Computed values

When AlIn3Sb3As (space group R3m) is calculated with MACE-MPA-0 (machine-learned potential), the mean atomic volume is 33 Å³/atom. When InSc2AlO6 (space group R3) is calculated with MACE-MPA-0 (machine-learned potential), the mean atomic volume is 11 Å³/atom. When Si4SnGe3 (space group Pm-3m) is calculated with GGA-PBE, the mean atomic volume is 19 Å³/atom. We ran MACE-MPA-0 (machine-learned potential) on K8TiPbO8 (space group P1) and found that its mean atomic volume is 21 Å³/atom. We ran PBE+D3(BJ) on zinc-blende cadmium selenide (space group F-43m) and found that its mean atomic volume is 28 Å³/atom. In the lab, CdSe (P63mc) shows a volume of 28.05 Å³/atom (diffraction). We ran r²SCAN on TaVNbWO8 (space group Imm2) and found that its mean atomic volume is 11 Å³/atom. When beta-Ge3N4 (space group P63/m) is calculated with GGA-PBEsol, the mean atomic volume is 13 Å³/atom. When ordered InAs0.5Sb0.5 (space group P-4m2) is calculated with GGA-PBEsol, the mean atomic volume is 31 Å³/atom. When Ba2ZrSnO6 (space group P4/mmm) is calculated with GGA-PBE, the mean atomic volume is 15 Å³/atom. When AgCdAsS3 (space group Cc) is calculated with GGA-PBEsol, the mean atomic volume is 21 Å³/atom. We ran r²SCAN on RbSbO3 (space group Pm-3m) and found that its mean atomic volume is 13 Å³/atom. We ran optB88-vdW on ordered W0.5Mo0.5Te2 (space group P-6m2) and found that its mean atomic volume is 27 Å³/atom. We ran GGA-PBEsol on YInHf2O7 (space group C2) and found that its mean atomic volume is 15 Å³/atom. When ordered Ge0.25Sn0.125Si0.625 (space group R3m) is calculated with GGA-PBEsol, the mean atomic volume is 22 Å³/atom. We ran GGA-PBEsol on RuPt (space group P-6m2) and found that its mean atomic volume is 14 Å³/atom. When Al3NPSb (space group Cm) is calculated with r²SCAN, the mean atomic volume is 19 Å³/atom. We ran PET-OMAD-S (machine-learned potential) on ordered Ta0.5Nb0.5Sb (space group Imm2) and found that its mean atomic volume is 21 Å³/atom. When CSi2 (space group P-3m1) is calculated with GGA-PBEsol, the mean atomic volume is 13 Å³/atom. When YNiAl (space group P-62m) is calculated with MACE-MPA-0 (machine-learned potential), the mean atomic volume is 18 Å³/atom. We ran GGA-PBE on L10 PdAu and found that its mean atomic volume is 17 Å³/atom. We ran SevenNet-l3i5 (machine-learned potential) on SnPb3 (space group Cm) and found that its mean atomic volume is 43 Å³/atom. We ran GGA-PBE on MnCu2 (space group P-3m1) and found that its mean atomic volume is 12 Å³/atom. When AgPb (space group Pm-3m) is calculated with SevenNet-l3i5 (machine-learned potential), the mean atomic volume is 25 Å³/atom. When WMo3Te3S2Se3 (space group Pm) is calculated with rev-vdW-DF2, the mean atomic volume is 22 Å³/atom.